DFT results

[r²SCAN+rVV10] chalcostibite CuSbS2, +3% uniaxial deformation along [100]: calculated smallest direct gap = 1.031 eV; vs observed: unstrained CuSbS2 (Pnma): smallest direct gap 1.45 eV (powder, diffuse reflectance)
[SevenNet-0 (machine-learned potential)] tetragonal ZnIrCu2 (P4/mmm): formation energy = 0.0 eV/atom